DFT results

ScBa₂NbO₆ in Amm2, cell parameters taken from ScPb₂NbO₆ by RPBE (remark: doubtful) => CBM effective mass 1.69 m_0
HfTaNb₂N₄ in P2/m, under 10 GPa pressure by DFT-LDA => cell length a 5.310 Å, unit-cell edge length b 3.080 Å, unit-cell edge length c 5.312 Å, theoretical density 12.20 g/cc, average nearest-neighbor distance ⟨dNN⟩ 2.158 Å, min. N–1NN distance 2.144 Å
PdSeS in Pca2₁, +0.8% (001) biaxial strain by r2SCAN+rVV10 => calculated VBM–CBM gap 0.0 eV [lab value: unstrained PdSeS (PdS2 type): band gap = 0.65 eV]
NaCuAs in P63/mmc, on the lattice of NaAgAs by WC (remark: doubtful) => electronic DOS in a window of about ±0.2 eV centered on the Fermi energy 0.466 states/eV per atom
ordered Ba₀.₅Ca₀.₅RuO₃ in Imm2, cell parameters taken from BaSrRu₂O₆ by DFT-LDA => average nearest-neighbor distance ⟨dNN⟩ 2.069 Å, ⟨dNN⟩ (Ca site, 12-fold coordination) 2.766 Å
BiAs₃Se₂Te₄ in Imm2 by MACE-MPA-0 (machine-learned potential) => volume per atom 28 Å³ per atom
B20 CoSi in P2₁3, -0.5% (001) biaxial strain by DFT (PBEsol) => min. optical phonon freq. at Γ (imag. as negative) 204.8 cm^-1
HfSiN₂ in P6̄m2 by DFT (PBE) => theoretical density 9.603 g/cc, average nearest-neighbor distance ⟨dNN⟩ 2.114 Å, cell length a 2.875 Å, unit-cell edge length c 5.668 Å, ⟨dNN⟩ (Si site, 6-fold coordination) 2.037 Å
ordered Ga₀.₆Al₀.₄P₀.₄Sb₀.₆ in Cm by WC => CBM effective mass 0.09 m_0
CaMnBi2 in P4/nmm, +3.6% biaxial strain in the (100) plane by DFT (PBEsol) => unit-cell edge length c 10.91 Å, theoretical density 7.843 g/cc, average nearest-neighbor distance ⟨dNN⟩ 3.022 Å, min. Ca–1NN distance 3.370 Å, distance from calcium to the furthest atom in its first coordination sphere 3.721 Å, out-of-plane strain normal to (100) -2.838 % [lab value: unstrained CaMnBi2 (P4/nmm): a = 4.5, c = 11.08 Å (diffraction)]
Sc₃BSn in Pm3̄m, +2% [111] uniaxial strain by DFT (PBEsol) => volume per atom 20 Å³ per atom [lab value: unstrained Sc3BSn (Pm-3m): volume = 19.10 Å³/atom (diffraction)]
Sb₂B₃N₅ in R3m by rSCAN => electronic DOS in a window of about ±0.2 eV centered on the Fermi energy 0.267 states/eV per atom
AgGaSeTe in Cc, +2.4% (001) biaxial strain by DFT (PBEsol) => calculated VBM–CBM gap 0.2 eV
fluorite-type Al₂Cu, -1% (001) biaxial strain by r2SCAN meta-GGA => theoretical density 4.192 g/cc, average nearest-neighbor distance ⟨dNN⟩ 2.473 Å, min. Al–1NN distance 2.473 Å, distance from aluminum to the furthest atom in its first coordination sphere 2.473 Å, out-of-plane strain normal to (001) 0.883 % [lab value: unstrained Al2Cu (I4/mcm): density = 4.35 g/cm³]
rhombohedral BiFeO₃ in R3c by DFT-LDA => largest on-site spin moment 3.539 Bohr magnetons [lab value: ordered moment = 4.11 μB (rhombohedrally distorted perovskite, single crystal, for Fe)]
ordered Hf₀.₂₅Zr₀.₂₅Ti₀.₅O₂ in I4̄, +1.5% (001) biaxial strain by DFT (PBE) => calculated Eg (direct) 3.151 eV